DFT results

[r²SCAN+rVV10] Li2SrMo6Se6S2 (P1): V/N = 19 Å^3/atom
[r2SCAN] La8PtUTa6O32 (P1): V/N = 14 Å^3/atom
[r²SCAN+rVV10] Cs2Ru8Ir4Al7Ge3Si2 (I4/mmm): V/N = 16 Å^3/atom
[r2SCAN] Pb2Al6SnSi6O24 (P-3): V/N = 14 Å^3/atom
[HSE06] AlCrV2O6 (R3): V/N = 10 Å^3/atom
[r2SCAN] Mg3FeO4 (Pm-3m): V/N = 10 Å^3/atom
[r2SCAN] Ga2MoO6 (Pbcn): V/N = 10 Å^3/atom
[PBE0] LiCaLaWO6 (Pc): V/N = 12 Å^3/atom
[r²SCAN+rVV10] MgInAsTe (Pmn2_1): V/N = 31 Å^3/atom
[r²SCAN+rVV10] ordered Cs0.5K0.5Au (Pmmn): V/N = 35 Å^3/atom
[r2SCAN] potassium trifluorostannate(II) (P2_13): V/N = 21 Å^3/atom; vs expt.: KSnF3 (P-1): volume = 19.00 Å³/atom (293 K, diffraction)
[r2SCAN] Fe2Pt3Al (C2/m): V/N = 14 Å^3/atom